DFT results

| Crystal | Symmetry | System | Method | Remark | Result | observed |
|---|---|---|---|---|---|---|
| Ag₇CuO₄ | #166 | +2% biaxial strain parallel to (101̄0) | CHGNet 0.3.0 (machine-learned potential) | - | atomic volume 18.0 Å3/atom | - |
| PdMnF₄ | #65 | - | DFT-PBEsol | - | density 4.983 g/cc; mean NN distance 2.036 Å; cell length a 6.983 Å; b 7.028 Å; c-axis lattice parameter 3.224 Å; average distance from the Pd site to its 6 nearest neighbors 2.220 Å | - |
| PbSiGe₂ | #156 | uniaxial strain ε = -1.5% along [112̄0] | DFT-PBEsol | - | mean transverse normal strain 0.353 % | - |
| SnIn₆ | #12 | -0.75% biaxial strain parallel to (001) | DFT-PBEsol | doubtful: the k-mesh, or the interpolation on it, may be too coarse | density of states N(E) averaged over approximately E_F ± 0.2 eV 0.443 states/eV per atom | - |
| GaInSc₂O₆ | #164 | uniaxial strain ε = +3% along [112̄0] | PET-MAD-S 1.6 (machine-learned potential) | - | atomic volume 12.2 Å3/atom | - |
| MnAl₃ | #221 | - | DFT-r2SCAN | - | density of states N(E) averaged over approximately E_F ± 0.2 eV 0.455 states/eV per atom; average Fermi velocity 6.966 10⁵ m/s; spin polarization P close to the Fermi level -4.53 %; largest on-site spin moment 3.411 μB | - |
| Zn₃CdS₃Se | #8 | +1.6% biaxial strain parallel to (001) | Stillinger-Weber (force field) | - | strain energy 4.316 meV atom⁻¹; half-trace of the in-plane stress tensor (compression negative) 1.950 GPa | - |
| manganese disulfide (MnS₂) | #227 | - | WC | - | density of states N(E) averaged over approximately E_F ± 0.4 eV 0.397 states/eV per atom; spin polarization P close to the Fermi level -9.68 %; largest on-site spin moment 2.675 μB | MnS2 (Pa-3): ordered moment = 5 μB (for Mn, 4.2 K) |
| Al₂Sc₂YN₅ | #166 | - | MACE-MPA-0 (machine-learned potential) | - | atomic volume 10.9 Å3/atom | - |
| Al₂Ti | #65 | uniaxial strain ε = +1% along [010] | EAM (force field) | - | lowest zone-center optical phonon frequency (negative if imaginary) 197.9 cm⁻¹ | - |
| InBSb₂ | #160 | - | PBE+D3 | - | density of states N(E) averaged over approximately E_F ± 0.2 eV 0.172 states/eV per atom; average Fermi velocity 4.192 10⁵ m/s | - |
| AlInO₃ | #155 | - | SevenNet-0 (machine-learned potential) | without LO-TO splitting | ω_max(Γ) 639 cm⁻¹ | - |
| magnesium aluminum oxide (MgAl₂O₄) | #139 | - | SevenNet-l3i5 (machine-learned potential) | - | atomic volume 10.0 Å3/atom | MgAl2O4 (Fd-3m): volume = 9.42 Å³/atom (diffraction) |
| Sb₂SeTe₂ | - | sheet, +1% uniaxial strain along the shortest lattice vector | HSE06@PBE | - | calculated bandgap 0.93 eV | - |
| InAu2Sb3 | Imm2 | - | DFT-PBEsol | doubtful: it includes the strain energy of another functional's geometry | formation enthalpy 0.05 eV per atom | - |
| Mg₃B₅C | #38 | (010) in-plane biaxial strain of +2.4%, no out-of-plane cell relaxation | PET-OMAD-S (machine-learned potential) | - | strain energy 12.24 meV atom⁻¹; half-trace of the in-plane stress tensor (compression negative) 8.547 GPa | - |
| Ni₄GeSi₃ | #6 | uniaxial strain ε = +0.8% along [001] | PET-OMat-S (machine-learned potential) | - | atomic volume 12.5 Å3/atom | - |
| SnGe2Si3N8 | Pm | -2% uniaxial strain along [100] | HSE06@PBE | - | calculated lowest direct band-gap energy E_dir 4.100 eV | - |
| V₂Hf₃N₅ | #166 | uniaxial strain ε = +1% along [0001] | DFT-PBE | - | calculated bandgap 0.00 eV | - |
| Co3Cd3Al7 | P63/mmc | - | DFT-PBE | - | largest on-site spin moment 0.260 μB | - |
| Fe₄GeO₈ | #2 | - | PBE+U | - | formation enthalpy -1.75 eV per atom | - |
| Mg₂GeSiO₆ | #9 | +1.2% biaxial strain parallel to (010) | HSE06@PBE | - | calculated bandgap 5.20 eV | - |
| ZrGeSi₂O₈ | #6 | - | MACE-MPA-0 (machine-learned potential) | - | formation enthalpy -2.60 eV per atom | - |
| InMn₃O₆ | #146 | - | DFT (LDA) | not the ground state | magnetic moment per atom 1.20 μB per atom | - |